Ca4BiSe2Cl (space group I4/mmm) | MACE-MPA-0 (machine-learned potential) | bulk modulus K: 39 GPa
AsZn₄ (space group Pm3̄m) | PET-OMAD-S (machine-learned potential) (remark: without LO-TO splitting) | highest optical phonon frequency at Γ: 298 cm⁻¹
N (space group P-1), +1.5% uniaxial strain along [010] | GAM | electron band mass: 1.35 m₀
33R-SiC (space group R3m) | PBEsol | electron band mass: 0.48 m₀; vs observed: SiC (α, wurtzite, P63mc): electron mass = 0.6 m_e
Ba2GaVO6 (space group Fm-3m) | PBEsol | lowest q = 0 optical phonon frequency ν_opt (minus sign if imaginary): 134.8 cm⁻¹
BaGe₂Ni (space group Cmcm) | PBEsol | mean atomic volume: 21.0 Å^3/atom
In2Au4SbBi (space group Fmmm) | AM05 (remark: doubtful: it relaxed to a cell whose proportions differ from the given one's by over 8%) | ΔE_f: 0.05 eV per atom
alpha-lead dioxide (space group Pbcn), +1.6% uniaxial strain along [001] | r2SCAN | mean atomic volume: 13.9 Å^3/atom; vs observed: unstrained PbO2 (Pbcn): volume = 13.49 Å³/atom (diffraction)
Li₂MgS₂Se₂Si (space group Pm), Pm order with 50% unlike pairs | PBEsol | mass per unit volume: 2.779 g/cc | mean nearest-neighbour (NN) spacing: 2.289 angstrom | lattice constant a: 6.861 angstrom | unit-cell edge length b: 7.814 angstrom | lattice constant c: 6.868 angstrom | angle between the a and c axes of the conventional cell: 110.6 °
BaSrZnP2 (space group Cmc21) | LMBJ | electron band mass: 0.39 m₀
Co₂Fe₄NiPd (space group P4mm), at 4 GPa | r2SCAN | density of states within about 0.2 eV of the Fermi energy: 0.611 states/eV per atom | spin polarization near the Fermi level: -60.11 % | highest spin magnetic moment among all atomic sites: 3.086 Bohr magnetons
OsTa₃ (space group Pm3̄n), +1.5% uniaxial strain along [110] | mBEEF | mean atomic volume: 16.5 Å^3/atom
F₆Ni₂Pb (space group P3̄1m) | r2SCAN+rVV10 | electron band mass: 2.19 m₀
CdF₄Pb (space group P4/mmm), at 10 GPa | mBEEF | mean atomic volume: 14.1 Å^3/atom
AsBiPbS₅ (space group P1̄) | SevenNet-0 (machine-learned potential) | bulk modulus K: 13 GPa
AlO₄Pt (space group Cmmm) | PET-OMAD-S (machine-learned potential) | mean atomic volume: 9.9 Å^3/atom
Hg₂U (space group P6/mmm) | PBEsol | mean atomic volume: 21.9 Å^3/atom; vs observed: volume = 23.00 Å³/atom (diffraction)
dicalcium cuprate (Ca₂CuO₃) (space group Immm), at 5 GPa | WC | calculated E_g: 0.00 eV; vs observed: Ca2CuO3 (Immm) at ambient pressure: band gap = 1.7 eV (electron spectroscopy)
Cu₄Ni₂Pd (space group P1̄) | EAM (force field) (remark: without LO-TO splitting) | highest optical phonon frequency at Γ: 253 cm⁻¹
monoclinic tetrathiafulvalene (C₆H₄S₄) | LDA | calculated E_g: 1.23 eV
CaN₂Zr (space group Imma) | PET-OMAD-S (machine-learned potential) | mean atomic volume: 12.8 Å^3/atom
Cd₂HgMgS₄ (space group I4̄2m) | MACE-MPA-0 (machine-learned potential) | bulk modulus K: 51 GPa
Pt3Al5 (space group Cmmm) | PBEsol | bulk modulus K: 167 GPa
MoPtSe₆V (space group Cm) | r2SCAN+rVV10 | mean atomic volume: 20.5 Å^3/atom